{"formula": "CdMg₃Na₂Cs₂Sb₄", "sg": "Cm, #8", "xc": "r2SCAN", "mass per unit volume [g cm⁻³]": 4.183, "mean NN distance [Å]": 3.108, "unit cell dimension a [Å]": 20.50, "b [Å]": 4.918, "lattice parameter c [Å]": 8.517, "β (conventional cell) [deg]": 114.5}
{"formula": "BiPtAs", "sg": "P2₁3, #198", "xc": "r2SCAN", "mass per unit volume [g cm⁻³]": 12.18, "mean NN distance [Å]": 2.608, "unit cell dimension a [Å]": 6.393, "average distance between Bi and its 4 nearest neighbours [Å]": 2.762}
{"formula": "SnAuScS₄", "sg": "Imma, #74", "xc": "PBEsol", "mass per unit volume [g cm⁻³]": 5.414, "mean NN distance [Å]": 2.472, "unit cell dimension a [Å]": 7.444, "b [Å]": 7.566, "lattice parameter c [Å]": 10.65, "average distance between Au and its 4 nearest neighbours [Å]": 2.438}
{"formula": "Ac₄K₃CsCl₁₆", "sg": "R-3m, #166", "xc": "HSE06", "mass per unit volume [g cm⁻³]": 3.676, "mean NN distance [Å]": 3.030, "unit cell dimension a [Å]": 10.36, "lattice parameter c [Å]": 25.15, "average distance between K and its 8 nearest neighbours [Å]": 3.292, "average distance between Cs and its 8 nearest neighbours [Å]": 3.425}
{"formula": "Cu₂Ag₄Fr₂TeS₃", "sg": "Cm, #8", "xc": "r2SCAN", "mass per unit volume [g cm⁻³]": 5.163, "mean NN distance [Å]": 2.500, "unit cell dimension a [Å]": 16.62, "b [Å]": 5.968, "lattice parameter c [Å]": 9.597, "β (conventional cell) [deg]": 123.9}
{"formula": "Al₄Co₄NbTaTi₂", "sg": "Cm, #8", "xc": "r2SCAN", "mass per unit volume [g cm⁻³]": 7.166, "mean NN distance [Å]": 2.481, "unit cell dimension a [Å]": 5.858, "b [Å]": 8.508, "lattice parameter c [Å]": 6.793, "β (conventional cell) [deg]": 102.4}
{"formula": "lead aluminate", "sg": "Ama2, #40", "xc": "r2SCAN", "mass per unit volume [g cm⁻³]": 5.424, "mean NN distance [Å]": 1.831, "unit cell dimension a [Å]": 8.470, "b [Å]": 9.246, "lattice parameter c [Å]": 5.084, "average distance between Pb and its 8 nearest neighbours [Å]": 2.800, "measured": "a = 8.458, b = 9.234, c = 5.07 Å (diffraction, on the paper's own axes); PbAl2O4 (P21): density 5640 kg/m³"}
{"formula": "In₂Zn₂AgNaS₆", "sg": "Pm, #6", "xc": "PBEsol", "mass per unit volume [g cm⁻³]": 4.122, "mean NN distance [Å]": 2.380, "unit cell dimension a [Å]": 5.777, "b [Å]": 3.942, "lattice parameter c [Å]": 12.09, "β (conventional cell) [deg]": 90.16}